First-principles data

Calculations on Sc2InGaO6 (P-3m1) with LDA yield a mean atomic volume of 11.7 Å^3/atom. With PBEsol, we obtain for tetragonal perovskite PbTiO3 (-1% (001) biaxial strain) a mean atomic volume of 12.8 Å^3/atom. Experimentally, unstrained PbTiO3 (P4mm) has a volume of 12.68 Å³/atom (298 K, diffraction). Calculations on TiZrSe4 (Imma, No. 74) with PBE+rVV10L yield a mean atomic volume of 23.9 Å^3/atom. Experiment gives TiZrSe4 (P2/m) a volume of 23.13 Å³/atom (diffraction). Calculations on MgPd2Sn2 (P4/nmm, No. 129) with PBEsol yield a mean atomic volume of 20.4 Å^3/atom. Calculations on H2TeO4 (P212121) (-1.5% biaxial strain in the (001) plane) with r2SCAN+D3(BJ) yield a mean atomic volume of 10.8 Å^3/atom. Calculations on Hf3Ge3N8 (C2, No. 5) with PET-MAD-S 1.6 (machine-learned potential) yield a mean atomic volume of 12.4 Å^3/atom. Calculations on cubic perovskite CaSnO3 (Pm-3m) with LDA yield a mean atomic volume of 12.6 Å^3/atom. When it is measured, the volume is 10.97 Å³/atom (diffraction). Calculations on rhombohedral BaTiO3 (R3m, No. 160) (+0.8% (0001) biaxial strain) with optB86b-vdW+U (remark: doubtful) yield a mean atomic volume of 13.3 Å^3/atom. In experiments on unstrained BaTiO3 (R3m), the volume is 12.84 Å³/atom (diffraction). Calculations on Al2InGa3N3P3 (P31m, No. 157) with PBEsol yield a mean atomic volume of 15.8 Å^3/atom. Calculations on CdSc2O4 (I-4) with SevenNet-l3i5 (machine-learned potential) yield a mean atomic volume of 17.5 Å^3/atom. Calculations on YBa2NbO6 (P4/mmm, No. 123) with SevenNet-l3i5 (machine-learned potential) yield a mean atomic volume of 15.8 Å^3/atom. In the lab, YBa2NbO6 (Fm-3m) shows a volume of 14.99 Å³/atom (diffraction). Calculations on FeNiGe2 (Pmc2_1, No. 26) (-2.25% (001) biaxial strain) with PBE yield a mean atomic volume of 13.4 Å^3/atom. Calculations on LaNi2Ge2 (I4/mmm, No. 139) (pressure: 8 GPa) with PET-OMat-S (machine-learned potential) yield a mean atomic volume of 16.4 Å^3/atom. Calculations on Cd2ZnSeTe2 (P3m1, No. 156) (+1.5% (0001) biaxial strain) with r2SCAN yield a mean atomic volume of 31.2 Å^3/atom. With r2SCAN, we obtain for HfZrN2 (P4/mmm, No. 123) (+2% uniaxial strain parallel to [100]) a mean atomic volume of 11.9 Å^3/atom. Calculations on cubic SrZrO3 (Pm-3m, No. 221) with PBE yield a mean atomic volume of 14.6 Å^3/atom. Experimentally, SrZrO3 (Pnma) has a volume of 13.79 Å³/atom (diffraction). With PET-OMat-S (machine-learned potential), we obtain for LiCr3O8 (Pnnm, No. 58) (+2% uniaxial strain parallel to [001]) (remark: not the ground state) a mean atomic volume of 12.6 Å^3/atom. Calculations on MgZnI4 (I4_1/amd, No. 141) with PET-MAD-S 1.6 (machine-learned potential) yield a mean atomic volume of 34.1 Å^3/atom. Calculations on PtAu (P-6m2, No. 187) with PBEsol yield a mean atomic volume of 16.1 Å^3/atom. With PBEsol, we obtain for Al2PSb (R3m, No. 160) a mean atomic volume of 24.6 Å^3/atom. With GFN1-xTB (tight binding), we obtain for GeSi2N4 (Cc, No. 9) (+1% uniaxial strain parallel to [010]) a mean atomic volume of 10.9 Å^3/atom. Calculations on Ge3Si2C (Imm2) (at 5 GPa) with GFN1-xTB (tight binding) yield a mean atomic volume of 18.2 Å^3/atom. Calculations on MgTe (Fm-3m, No. 225) (+0.5% (001) biaxial strain) with PET-OMAD-S+D3(BJ) (machine-learned potential) yield a mean atomic volume of 24.7 Å^3/atom. In experiments on unstrained MgTe (P63mc), the volume is 32.42 Å³/atom (diffraction). Calculations on SnO2 (C2221) with PBEsol yield a mean atomic volume of 22.5 Å^3/atom. In experiments on SnO2 (P42/mnm), the volume is 11.92 Å³/atom (diffraction).